Computed values

Within r2SCAN+SOC, SrZrN2 (space group R-3m) (remark: The undoped crystal's own electrons and holes change the coefficient by 10 μV/K or more up to 10¹⁸ per cm³ at 600 K and up to 10¹⁹ at 900 K, and the second set's often at heavier doping and lower temperature too. Those values, of which some even have their sign reversed, hang on the gap, and on giving electrons and holes the same relaxation time. r2SCAN usually makes a gap too narrow. HSE06 gives these bands a gap of 1.15 eV) is found to have a relaxation-time-normalized electrical conductivity of the undoped crystal parallel to the a axis at 300 K of 1.7e-05 ×10¹⁸ per Ω m s, a relaxation-time-normalized electrical conductivity of the undoped crystal parallel to the a axis at 600 K of 0.020 ×10¹⁸ per Ω m s, a relaxation-time-normalized electrical conductivity of the undoped crystal parallel to the a axis at 900 K of 0.28 ×10¹⁸ per Ω m s, an intrinsic σ/τ along c at 300 K of 1.4e-05 ×10¹⁸ per Ω m s, an intrinsic σ/τ along c at 600 K of 0.017 ×10¹⁸ per Ω m s and an intrinsic σ/τ along c at 900 K of 0.25 ×10¹⁸ per Ω m s.
Within r2SCAN+rVV10, defect chalcopyrite CdGa2Te4 is found to have an average volume per atom of 32.0 Å³ per atom. Measurements on it find a volume of 31.32 Å³/atom (diffraction).
MgCr2V2S8 (space group Imm2) was studied in DFT (r2SCAN), where its 1D u_rms(Mg) at 0 K equals 0.056 Å, its 1D u_rms(Cr) at 0 K equals 0.045 Å, its 1D u_rms(V) at 0 K equals 0.049 Å and its 1D u_rms(S) at 0 K equals 0.051 Å.
L11 PtCu was studied in DFT (r2SCAN), where its u_rms,∥c(Pt, 298 K) equals 0.073 Å, its rms displacement of Pt perpendicular to c at 298 K equals 0.059 Å, its u_rms,∥c(Cu, 298 K) equals 0.069 Å and its rms displacement of Cu perpendicular to c at 298 K equals 0.094 Å.